First-principles data

When Sn$_{4}$AuNi (space group P4/mmm) is calculated with r2SCAN meta-GGA, the mean atomic volume is 23 Å3/atom.
We ran DFT-LDA on β-Sn (space group I41/amd) (+6.75% shear strain between [110] and [001]) and found that its electronic density of states near the Fermi level (within about 0.2 eV) is 0.508 states/eV per atom, its average band velocity magnitude at E$_{F}$ is 12.09 10⁵ m/s, its strain-induced change in total energy is 8.566 meV atom⁻¹ and its shear stress τ is 1.486 GPa.
We ran HISS on C$_{6}$H$_{16}$O$_{14}$ (space group P-1) (under biaxial strain of -1% in the (001) plane) and found that its calculated energy gap is 7.8 eV.
In the lab, CuPd (Pm-3m) shows a formation enthalpy of -25.3 kJ/mol. When CuPd (space group R-3m) is calculated with mBEEF (remark: doubtful: it includes the strain energy of another functional's geometry), the formation enthalpy is -0.1 eV atom⁻¹.
When MoW$_{2}$Se$_{4}$Te$_{2}$ (space group P3m1) (under biaxial strain of +0.75% in the (0001) plane) is calculated with r²SCAN+D3(BJ), the strain-induced change in total energy is 1.534 meV atom⁻¹ and the mean in-plane stress σ$_{∥}$ (positive = tensile) is 1.502 GPa.
We ran DFT (PBEsol) on ordered In$_{0.8}$Al$_{0.2}$P$_{0.4}$Sb$_{0.6}$ (space group C2) (remark: doubtful: the gap is so narrow that the bands may be inverted) and found that its m$_{e}$* is 0.03 m_0.
We ran MACE-MPA-0 (machine-learned potential) on Mn2Hg2SeTe3 (space group P3m1) and found that its K$_{0}$ is 39 GPa.
Experimentally, PtSi (B31, Pnma) has a band gap of 0 eV (a metal, no gap). We ran HSE06 hybrid DFT on PtSi (space group P6$_{3}$/mmc) and found that its calculated energy gap is 0.0 eV.
We ran r²SCAN+rVV10 on Mo4SeTe7 (space group P3m1) (-2.4% biaxial strain in the (0001) plane) and found that its mean atomic volume is 24 Å3/atom.
We ran N12 on Li$_{2}$Ca$_{5}$ (space group C2/c) and found that its electronic density of states near the Fermi level (within about 0.4 eV) is 1.084 states/eV per atom.
We ran GFN1-xTB (tight binding) on HgAg$_{2}$Br$_{2}$I$_{2}$ (space group P1) and found that its m$_{e}$* is 0.42 m_0.
When Fe$_{2}$P$_{2}$O$_{7}$ (space group C2/m) (uniaxial [010] strain of -0.5%) is calculated with TASK, the largest local magnetic moment (spin contribution) is 3.760 μ_B.
We ran vdW-DF2 on Ge5Se6 (space group R-3m) (remark: doubtful: it relaxed to a cell whose proportions differ from the given one's by over 8%) and found that its calculated energy gap is 0.0 eV.
When CoFeSi (space group P3m1) is calculated with HSE06 hybrid DFT, the electronic density of states near the Fermi level (within about 0.2 eV) is 0.223 states/eV per atom, the spin polarization P close to the Fermi level is 23.88 % and the largest local magnetic moment (spin contribution) is 3.031 μ_B.
We ran r2SCAN meta-GGA on Ba3Mg6Pt3Ag2Au (space group Fmm2) (+3% biaxial strain in the (010) plane) and found that its calculated energy gap is 0.0 eV.
When ordered Ba$_{0.25}$Sr$_{0.75}$O$_{2}$ (space group Pmm2) is calculated with TPSS, the mean atomic volume is 19 Å3/atom.
As measured, unstrained C2N2S (Pbca) has a volume of 18.88 Å³/atom (diffraction). When C2N2S (space group Pbca) (+2% biaxial strain in the (100) plane) is calculated with r²SCAN+D3(BJ)-ATM, the mean atomic volume is 18 Å3/atom.
We ran AM05 on CuRuW (space group I4mm) (same cell size and shape as NbRuCu) and found that its net magnetization is 0.1 μB per atom.
When PdK$_{2}$S$_{2}$ (space group Cmc2$_{1}$) is calculated with DFT (PBEsol), the formation enthalpy is -0.9 eV atom⁻¹.
We ran r²SCAN+D3(BJ) on ordered VPtS$_{3}$Te$_{0.5}$Se$_{0.5}$ (space group P1) (ferromagnetic order) and found that its mean atomic volume is 20 Å3/atom.
We ran DFT (PBEsol) on ZnRu$_{2}$Mo (space group Fm-3m) and found that its lowest ω$_{opt}$(Γ) (< 0 if imaginary) is 144.5 cm⁻¹.
When Au (Fm-3m) is measured, the volume is 16.96 Å³/atom (diffraction). When face-centered cubic Au is calculated with EAM (force field), the mean atomic volume is 17 Å3/atom.
We ran HLE17 on C$_{6}$H$_{7}$NO$_{3}$ (space group P2$_{1}$/m) (at 6 gigapascals) (remark: doubtful) and found that its direction-averaged hole mass m$_{h}$ (harmonic mean) is 2.083 m_0.
When Mg2CdPbSeTe3 (space group Pm) is calculated with HSE06 hybrid DFT, the mean distance d$_{avg}$ of the 4 nearest atoms from the Pb site is 3.071 Å.